DFT results

1. PtSiCSn (P3m1), +1.5% isotropic strain within the (0001) plane: rev-vdW-DF2 lattice constant a 3.314 Å, lattice constant c 13.97 Å, density 8.848 g/cm³, mean distance to the nearest neighbour 2.145 Å, shortest distance from Sn to its first shell of neighbours 2.157 Å, longest distance from Sn to its first shell of neighbours 2.220 Å
2. ordered HfS1.2Se0.8 (Cm), -1% isotropic strain within the (001) plane: PBE+D3(BJ) longest distance from Hf to its first shell of neighbours 2.665 Å, strain normal to the (001) plane 0.386 %
3. Pd-Al-Ga compound Pd7Al2Ga2 (P-6m2): MACE-MPA-0 (machine-learned potential) (remark: without LO-TO splitting) top optical phonon 303 cm-1
4. W-Pt compound WPt (Pmma), -3% isotropic strain within the (100) plane: DFT-LDA density of states within about 0.2 eV of the Fermi level 0.640 states/eV per atom, mean Fermi velocity 4.292 10⁵ m/s, energy relative to the unstrained cell 66.24 meV/atom, mean in-plane stress, positive in tension -25.47 GPa
5. Ta2SiSe2, nanosheet, lattice fixed to that of Ta2SiS2: DFT (PBE) work function 4.73 eV
6. SnPtS2Se2, sheet: GLLB-SC hole mass (harmonic mean over directions) 0.462 m_e
7. TiSiO4 (Pmn21): DFT (PBE) energy of formation -2.78 eV/atom
8. NiAs-type MnSe (P63/mmc), +1% uniaxial strain along [1-100]: B3LYP calculated smallest direct gap 2.633 eV, largest spin moment on one atom 4.347 μB; vs lab value: MnSe (F-43m): band gap 3.4 eV (film)
9. niobium(IV) oxide (I41/amd), -0.5% isotropic strain within the (001) plane: SevenNet-l3i5 (machine-learned potential) energy relative to the unstrained cell 1.023 meV/atom, mean in-plane stress, positive in tension -2.670 GPa
10. CdMnTe2 (cadmium manganese telluride) (Pmmm), sheared by +1.2% between the [010] and [100] axes: revTPSS (remark: doubtful) density of states within about 0.4 eV of the Fermi level 0.185 states/eV per atom
11. Si4C3Ge (Cm), uniaxial strain ε = +1% along [001]: optB88-vdW calculated band gap 0.00 eV
12. ZrTiN2 (P-6m2): r2SCAN meta-GGA lattice constant a 3.069 Å, lattice constant c 5.305 Å, density 6.412 g/cm³, mean distance to the nearest neighbour 2.194 Å, shortest distance from Ti to another atom 2.175 Å
13. ordered Ba0.5Ca0.5Sb2 (Pm), -2% isotropic strain within the (100) plane: PET-OMAD-S (machine-learned potential) energy relative to the unstrained cell 4.758 meV/atom, mean in-plane stress, positive in tension -1.222 GPa
14. LiSbSe2 (I41/amd), (100)-plane biaxial strain: +1.5%, cell clamped out of plane: r2SCAN meta-GGA energy relative to the unstrained cell 3.464 meV/atom, mean in-plane stress, positive in tension 1.610 GPa
15. ordered NaTa0.5Nb0.5O3 (P4/mmm): DFT (PBEsol) density 5.653 g/cm³, mean distance to the nearest neighbour 2.130 Å, lattice constant a 3.938 Å, lattice constant c 7.877 Å, shortest distance from Nb to another atom 1.969 Å
16. ordered Ni2Sn0.5Si0.5 (P-6m2): DFT (PBE) energy of formation -0.22 eV/atom
17. Pt3NiTe4 (R3m): SevenNet-l3i5 (machine-learned potential) (remark: doubtful: it includes the strain energy of another functional's geometry) energy of formation -0.31 eV/atom
18. Na4SSe (P4/mmm), -2% biaxial strain in the (001) plane: DFT (PBEsol) energy relative to the unstrained cell 4.411 meV/atom, mean in-plane stress, positive in tension -1.181 GPa
19. Pt4TiSi3 (Pm), -0.8% biaxial strain in the (010) plane: DFT (PBE) density of states within about 0.2 eV of the Fermi level 0.364 states/eV per atom
20. Ge2Ga2O5 (P-3m1), at 1.5 GPa: rev-vdW-DF2 calculated band gap 0.67 eV
21. w-boron nitride: PBE+D3(BJ) bulk modulus 383 GPa; vs lab value: bulk modulus 400 GPa (wurtzite, 300 K)
22. ordered W0.5Mo0.5Se2 (P-3m1): rev-vdW-DF2 volume 20.6 Å³/atom
23. SnTiSi2O8 (Imm2): SevenNet-0 (machine-learned potential) energy relative to the Immm order 13.26 meV/atom
24. Fe-Co-Mn compound Fe4CoMn (Pm): PET-OMat-S (machine-learned potential) (remark: without LO-TO splitting) top optical phonon 307 cm-1
25. ReMoO6 (rhenium molybdenum oxide) (P6/mmm), +3% isotropic strain within the (10-10) plane: DFT (PBE) (remark: doubtful) density of states within about 0.4 eV of the Fermi level 0.239 states/eV per atom
26. NaMnZr2F11 (C2/m): r2SCAN meta-GGA net moment 0.33 μB/atom
27. ordered Mg0.75Zn0.25O (R3m): AM05 energy of formation -2.36 eV/atom
28. Co20Ga3C6 (Fm-3m): DFT (PBE) largest spin moment on one atom 1.160 μB
29. CaTi2SnO6 (calcium titanium tin oxide) (Fm-3m): DFT (PBEsol) bulk modulus 190 GPa
30. PtNiSi2 (platinum nickel silicide) (Pmc21), uniaxial [010] strain of +3.6%, laterally clamped: vdW-DF-cx density of states within about 0.2 eV of the Fermi level 0.298 states/eV per atom
31. ordered Al0.5In1.5O3 (R3), R3 configuration, 50% heteroatomic pairs: r2SCAN meta-GGA volume 11.6 Å³/atom
32. MoTiCN (R3m): DFT (PBE) volume 10.1 Å³/atom